Computed values

Br$_4$MgZn (space group P2/m) was studied in PBE+D3(BJ), where its V/N equals 25.7 Å³ per atom.
Se$_8$Sn$_3$Ti (space group P2/m) was studied in PBE+D3(BJ), where its V/N equals 24.3 Å³ per atom.
Within rSCAN, TiW$_2$ (space group I4/mmm) is found to have a V/N of 15.8 Å³ per atom.
Within DFT-PBE, wurtzite InN (space group P63mc) is found to have a V/N of 16.1 Å³ per atom. Experimentally, it has a volume of 15.39 Å³/atom (diffraction).
Within PET-OMat-S+D3(BJ) (machine-learned potential), In4Te2SeS (space group P3m1) is found to have a V/N of 31.5 Å³ per atom.
Mg$_3$O$_8$Sn$_2$Zn (space group R-3m) was studied in AM05, where its V/N equals 11.6 Å³ per atom.
zincblende MoN was studied in PET-OMAD-S (machine-learned potential), where its V/N equals 12.2 Å³ per atom. Measurements on MoN (P63mc) find a volume of 10.01 Å³/atom (diffraction).
Within DFT-PBE, CoPt3Si8 (space group Cmmm) is found to have a V/N of 15.4 Å³ per atom.
GaInO$_3$ (space group R3c) (+3% (0001) biaxial strain) was studied in CHGNet 0.3.0+D3(BJ) (machine-learned potential), where its V/N equals 11.5 Å³ per atom. Measurements on unstrained GaInO3 (P63/mmc) find a volume of 11.42 Å³/atom (diffraction).
MgMn$_2$Ni$_4$Si (space group R-3m) was studied in DFT-PBEsol, where its V/N equals 11.7 Å³ per atom.
Within DFT-r2SCAN, AsNb$_4$P$_5$Ta$_2$ (space group Imm2) (uniaxially strained by +2% along [001]) is found to have a V/N of 16.3 Å³ per atom.
C$_4$MoNbTa$_2$ (space group C2/m) was studied in MACE-MPA-0 (machine-learned potential), where its V/N equals 11.1 Å³ per atom.
zincblende ClK was studied in PET-OMAD-S (machine-learned potential), where its V/N equals 42.1 Å³ per atom. As measured, ClK (Fm-3m) has a volume of 31.15 Å³/atom (diffraction).
Ba2CoAlF9 (space group P21) was studied in PBE+U, where its V/N equals 14.7 Å³ per atom.
Within DFT-PBEsol, CoGe$_4$Ni$_2$Pd (space group Pm) (uniaxially strained by +0.75% along [100]) is found to have a V/N of 13.7 Å³ per atom.
CoFeSi$_4$ (space group R-3m) (uniaxially strained by +2.4% along [1-100]) was studied in DFT-PBEsol, where its V/N equals 12.8 Å³ per atom.